First-principles data

Q: What does HSE06 give for AgInSe2 (silver indium selenide) [R-3m]?
A: The computed band-gap energy is 0.14 eV.
When AgInSe2 (I-42d) is measured, the band gap is 1.2 eV (powder, optical band gap).

Q: What does HSE06 give for KLu2F7 (potassium lutetium fluoride) [Cmmm]?
A: The computed band-gap energy is 8.64 eV.